First-principles data

SrGa₂Te₄ (No. 97) by r2SCAN meta-GGA → ΔHf -0.88 eV per atom
SrGeSe₂ (No. 14) by r2SCAN meta-GGA → volume 28.5 A^3/atom
AgCrP₂Se₆ (No. 15) by r²SCAN+rVV10 → ΔHf -0.35 eV per atom
YMg₂Ga₄ (No. 15) by RPBE → E_ads(H) from RPBE -0.22 eV
Zr₃SiN (No. 63) by r²SCAN+rVV10 → mass per unit volume 6.35 g/cm³, E_compound − E_competing phases -22 meV/atom, cohesive energy per atom 6.85 eV per atom, electronic DOS g(EF) 0.42 per eV per atom
Ag2HgGeTeS3 (Cm) by r²SCAN+rVV10 → rigidity modulus 15 GPa, tensile modulus 40 GPa
Gd₃InSi (No. 65) by r2SCAN meta-GGA → ΔHf -0.63 eV per atom
ZnPSeS₂ (No. 12) by r²SCAN+D4 → rigidity modulus 17 GPa, tensile modulus 44 GPa
Hf2Ti3C4 (C2/m) by r2SCAN meta-GGA → volume 12.3 A^3/atom
Fe4Rh3 (R-3m) by r2SCAN meta-GGA → volume 13.2 A^3/atom
Ni₄Si(110) surface (No. 87) by RPA, on RPBE's structures → adsorption energy ΔE_ads of H at the random-phase approximation (RPA) level -0.64 eV
PbZrF₆(112) surface (No. 67) by r2SCAN meta-GGA (remark: perhaps lowered by a distortion) → surface energy per unit area 0.37 J/m2
Sr₈Bi₅As (No. 82) by DFT (PBEsol) → rigidity modulus 15 GPa, tensile modulus 39 GPa
full-Heusler Fe2TaAl (Fm-3m), (110) surface, sites: 1 by the study of adsorption in the RPA (on RPBE's orbitals and r²SCAN's structures) → E_ads^RPA(CO) -1.96 eV
Ru2TiGe (Fm-3m), (331) surface by r²SCAN+rVV10 → surface energy per unit area 3.09 J/m2
CoNi₃Si₄ (No. 6), isolated Sb solute atom by r2SCAN meta-GGA → antimony heat of solution 1.27 eV, dissolution energy of antimony at saturation 1.27 eV, Sb solute misfit volume ΔV 9.7 Å^3, ΔH_sol(saturation) − ΔH_sol(elemental reference) 0.00 eV
ZrSbSe (C2/m), elements: metals by r²SCAN+rVV10 → lowest formation energy of an AB + BA antisite defect pair 3.78 eV
Zn₂TaN₃(100) surface (No. 36) by the study of adsorption in HSE06+D4 (starting from r²SCAN's structures) → ΔE_ads(CO) at the HSE06-D4 level -0.50 eV
WTe4Cl6 (C2/c) by r²SCAN+rVV10 (remark: the magnetic order is undecided) → total magnetic moment per atom 0.00 μB per atom
Cu₂ZnSnS₄ (No. 31) by r²SCAN+rVV10 → compression modulus 80 GPa [experimental value: Cu2ZnSnS4 (ordered kesterite, I-4): bulk modulus 74 GPa (300 K, high-pressure powder XRD)]
La₃BiCu₂O₈ (No. 99) by r2SCAN meta-GGA → ΔHf -2.42 eV per atom
SrAu₂In₂ (No. 62) by r²SCAN+rVV10 → rigidity modulus 22 GPa, tensile modulus 59 GPa
Ba₈IrO₂ (No. 12) by r2SCAN meta-GGA (remark: the magnetic order is undecided) → total magnetic moment per atom 0.05 μB per atom
Zn₄Ti₅GeO₁₆ (No. 8) by r²SCANh → calculated energy gap 3.40 eV
Ba₃InN (No. 221) by r2SCAN meta-GGA → mass per unit volume 5.12 g/cm³, E_compound − E_competing phases 85 meV/atom, cohesive energy per atom 3.17 eV per atom, electronic DOS g(EF) 0.68 per eV per atom
MoGeAs (C2/m) by r2SCAN meta-GGA → mass per unit volume 7.97 g/cm³, E_compound − E_competing phases 34 meV/atom, cohesive energy per atom 4.30 eV per atom, electronic DOS g(EF) 0.25 per eV per atom
Sb₄Se₃S₃ (No. 11) by G0W0 with spin-orbit coupling → calculated energy gap 1.54 eV [experimental value: Sb4Se3S3 (alloy, Pnma): band gap 1.33 eV (nanostructure, optical absorption)]
NaIn(SeO₄)₂ (No. 12) by r²SCAN+rVV10 → compression modulus 41 GPa
Ge₃Se₄(101̄) surface (No. 12) by r²SCAN+rVV10 → surface energy per unit area 0.32 J/m2
Zr₂TaTe₆ (No. 12) by vdW-DF-cx → mass per unit volume 7.51 g/cm³, E_compound − E_competing phases 27 meV/atom, electronic DOS g(EF) 0.45 per eV per atom
K₃InSb₂ (No. 72) by r²SCAN+rVV10 → mass per unit volume 3.39 g/cm³, E_compound − E_competing phases -9 meV/atom, cohesive energy per atom 2.40 eV per atom
Cd₄SeS₃ (No. 31), interstitial sodium by the study of a defect (r²SCAN, against HSE06's band edges) → defect formation energy at mid-gap under the most favorable growth conditions -0.24 eV, formation energy of the interstitial with the Fermi level at midgap, referenced to the pure element -1.47 eV